First-principles data

Formula & Space group & Method & Volume [A^3/atom] & measured \\
\hline
MgMnSc4S8 & R3m & r²SCAN & 21.7 & - \\
CuV2Te4 (copper vanadium telluride) & Pm, #6 & r²SCAN & 25.1 & - \\
cubic MnRb2F6 & - & r²SCAN+U & 16.9 & volume = 16.64 Å³/atom (diffraction) \\
CsCeScS5 (cesium cerium scandium sulfide) & Cmcm, #63 & r²SCAN+rVV10 & 25.8 & - \\
Cs6NbP4 & P63mc & r²SCAN+rVV10 & 39.8 & - \\
Li2MgRhO4 & P2/m & r²SCAN & 9.1 & - \\
RhAu2Bi8 intermetallic & C2/m, #12 & r²SCAN+rVV10 & 28.7 & - \\
Hf3Zr2Ge4 (hafnium zirconium germanide) & P2_1/c, #14 & r²SCAN & 18.8 & - \\
MnPd2 intermetallic & C2/m, #12 & r²SCAN & 14.9 & - \\
Ta3Pt2N & P4132 & r²SCAN & 14.3 & - \\
YPt4Zn intermetallic & F-43m, #216 & r²SCAN & 17.6 & - \\
SrCu4P2 (strontium copper phosphide) & P4_2/mnm, #136 & r²SCAN & 15.0 & - \\
K2Fr2OI2 & I4/mmm, #139 & r²SCAN+rVV10 & 40.2 & - \\
Ta3V3Pt2 intermetallic & R32, #155 & r²SCAN & 15.6 & - \\
Am4O4S3 & Amm2, #38 & r²SCAN & 18.2 & - \\
Na2ErYTe4 (sodium erbium yttrium telluride) & P2/m, #10 & r²SCAN+rVV10 & 30.8 & - \\